When trigonal SrMg2Sb2 in P-3m1 (ε_biax = +2% in the (0001) plane) is calculated with DFT (r2SCAN), the average volume per atom is 31.3 A^3/atom. Experimentally, unstrained SrMg2Sb2 (P-3m1) has a volume of 29.96 Å³/atom (diffraction).
When tetragonal Hf2ZrTiN4 in P4mm is calculated with DFT (PBEsol), the average volume per atom is 11.1 A^3/atom.
When L12 ZnPt3 is calculated with PET-OMAD-S (machine-learned potential), the average volume per atom is 14.5 A^3/atom. As measured, ZnPt3 (Pm-3m) has a volume of 14.75 Å³/atom (diffraction).
When orthorhombic CaI2 in Pnnm is calculated with PET-OMAD-S (machine-learned potential), the average volume per atom is 39.7 A^3/atom.
We ran DFT-LDA on tetragonal InBN2 in P-4m2 and found that its average volume per atom is 9.6 A^3/atom.
When wurtzite ZnS in P63mc (+1.5% biaxial strain in the (0001) plane) is calculated with DFT (PBE), the average volume per atom is 20.7 A^3/atom. As measured, unstrained ZnS (P63mc) has a volume of 19.81 Å³/atom (diffraction).
We ran PET-OMAD-S (machine-learned potential) on B1 ScAs (under 15 GPa) and found that its average volume per atom is 17.4 A^3/atom. When ScAs (Fm-3m) at ambient pressure is measured, the volume is 20.39 Å³/atom (diffraction).
We ran PET-OMat-S (machine-learned potential) on ScGaN2 in P3m1 (at 15 GPa) and found that its average volume per atom is 12.1 A^3/atom.
When tetragonal GaAl3N4 in I-42m (ε_biax = -3% in the (100) plane) is calculated with DFT (PBE), the average volume per atom is 10.6 A^3/atom.
When zinc-blende InP (-0.5% uniaxial deformation along [111]) is calculated with PET-MAD-S 1.6 (machine-learned potential), the average volume per atom is 25.7 A^3/atom. Experiment gives unstrained InP (F-43m) a volume of 25.41 Å³/atom (diffraction).
When rhombohedral Al4C3 in R-3m is calculated with revPBE, the average volume per atom is 11.8 A^3/atom. Measurements on Al4C3 (R-3m) find a volume of 11.42 Å³/atom (diffraction).
We ran rigid-ion Morse (force field) on cuprite (Cu2O) (ε_biax = -1.5% in the (001) plane) and found that its average volume per atom is 13.0 A^3/atom. As measured, unstrained Cu2O (Pn-3m) has a volume of 12.97 Å³/atom (diffraction).
We ran PET-OMAD-S (machine-learned potential) on Al3P2As in P3m1 and found that its average volume per atom is 21.2 A^3/atom.
We ran DFT (r2SCAN) on rock-salt HfC in Fm-3m (ε_biax = -0.5% in the (110) plane) and found that its average volume per atom is 12.4 A^3/atom.
When tetragonal ZrAu2 in I4/mmm is calculated with DFT (PBE), the average volume per atom is 19.1 A^3/atom.
When B2 LuAu in Pm-3m is calculated with DFT (r2SCAN), the average volume per atom is 21.5 A^3/atom. In the lab, it shows a volume of 21.35 Å³/atom (diffraction).
We ran PBE+D3(BJ) on β-Sn in I41/amd and found that its average volume per atom is 27.1 A^3/atom. As measured, it has a volume of 27.05 Å³/atom (diffraction).
We ran DFT (PBEsol) on AgAl in P63/mmc and found that its average volume per atom is 16.2 A^3/atom. In experiments on AgAl (R-3m), the volume is 17.18 Å³/atom (diffraction).
When Tl3TaS4 in I-43m is calculated with DFT (r2SCAN), the average volume per atom is 29.0 A^3/atom. Experiment gives it a volume of 28.20 Å³/atom (diffraction).
When rutile SnO2 in P42/mnm (-0.75% biaxial strain in the (001) plane) is calculated with TPSS, the average volume per atom is 12.3 A^3/atom. As measured, unstrained SnO2 (P42/mnm) has a volume of 11.91 Å³/atom (diffraction).
When NbAlC in P4/nmm is calculated with PET-MAD-S 1.6 (machine-learned potential), the average volume per atom is 12.8 A^3/atom.
When cristobalite-like GeSe2 in I-42d is calculated with DFT (PBEsol), the average volume per atom is 26.9 A^3/atom.
We ran DFT (PBEsol) on cubic BAs (+1.5% uniaxial deformation along [111]) and found that its average volume per atom is 13.7 A^3/atom. In the lab, unstrained BAs (F-43m) shows a volume of 13.63 Å³/atom (diffraction).
We ran DFT (PBEsol) on O3-type NaCoO2 and found that its average volume per atom is 9.3 A^3/atom.
When tetragonal Sn2GeSi in P-4m2 (+1% uniaxial deformation along [001]) is calculated with GFN1-xTB (tight binding), the average volume per atom is 28.0 A^3/atom.
When trigonal HgZn2S3 in P3m1 is calculated with DFT (PBEsol), the average volume per atom is 21.2 A^3/atom.
When tetragonal RuCuAl2 in P4/mmm is calculated with DFT (PBEsol), the average volume per atom is 13.0 A^3/atom.
We ran PBE+D3(BJ) on cristobalite-type BPO4 (under 4.5 GPa) and found that its average volume per atom is 9.8 A^3/atom. When BPO4 (I-4) at ambient pressure is measured, the volume is 10.38 Å³/atom (diffraction).
When trigonal GaAlAs2 in P3m1 (under 4 GPa) is calculated with PET-OMat-S+D3(BJ) (machine-learned potential), the average volume per atom is 21.7 A^3/atom.
We ran PET-OMat-S (machine-learned potential) on H-phase Ti2CS and found that its average volume per atom is 12.5 A^3/atom. When Ti2CS (P63/mmc) is measured, the volume is 12.49 Å³/atom (diffraction).
We ran PET-OMAD-S (machine-learned potential) on cubic NbV in Pm-3m and found that its average volume per atom is 15.3 A^3/atom.
When cubic V in Im-3m (under 16 GPa) is calculated with DFT (r2SCAN), the average volume per atom is 12.3 A^3/atom. In the lab, V (Im-3m) at ambient pressure shows a volume of 13.88 Å³/atom (diffraction).